crystal & symmetry & theory & remark & result & lab value \\
\hline
lithium azide (LiN$_3$) & C2/m & HSE & without LO-TO splitting & highest zone-center phonon 2253 cm⁻¹ & highest zone-centre phonon 2092 cm⁻¹ (infrared-active asymmetric azide stretch) \\
rhombohedral Ge$_3$(BO$_3$)$_2$ & R-3c & r²SCAN+rVV10, averaged at 300 K & - & mean hole mass 3.09 mₑ & - \\
tetragonal SrGa$_4$ & I4/mmm & r²SCAN & - & volume 21 Å³ per atom & volume 21.22 Å³/atom (120 K, diffraction) \\
K2Mo2O7 & P-1 & an independent-particle absorption spectrum (r²SCAN, shifted to HSE06's gap) & - & birefringence at 589 nm 0.130; refractive index at 589 nm 1.97; calculated height of the onset of absorption above the band gap 0.01 eV & - \\
monoclinic CH$_3$NH$_3$SnBr$_3$ & Pm & r²SCAN+rVV10 & - & calculated band gap 1.0 eV & - \\
monoclinic NaNbN$_2$ & P2/c & r²SCAN & - & volume 12 Å³ per atom & - \\
LiScTe2 & P-3m1 & HSE & - & calculated band gap 1.2 eV & - \\
orthorhombic ZrIrAs & Pnma & r²SCAN+rVV10 & - & magnetic moment 0.0 μB per atom & - \\
hexagonal Tc$_3$N & P-6m2 & r²SCAN & - & volume 12 Å³ per atom & - \\
trigonal MgPdI$_6$ & P312 & HSE & - & calculated band gap 1.1 eV & - \\
SrHg2 & P6/mmm & r²SCAN+rVV10 & - & spin polarisation of the current, negative for the minority spin 0.0 %; root-mean-square Fermi velocity 6.43 10⁵ m/s; lowest plasma frequency of any direction 4.41 eV; resistivity times mean free path 16.9 10⁻¹⁶ Ω m²; resistivity times mean free path, along the best axis 16.5 10⁻¹⁶ Ω m²; resistivity times mean free path, along the worst axis 17.1 10⁻¹⁶ Ω m² & - \\
trigonal Li$_2$CuBr$_2$Cl & P-3m1 & r²SCAN+rVV10 & - & calculated least direct gap 1.95 eV & - \\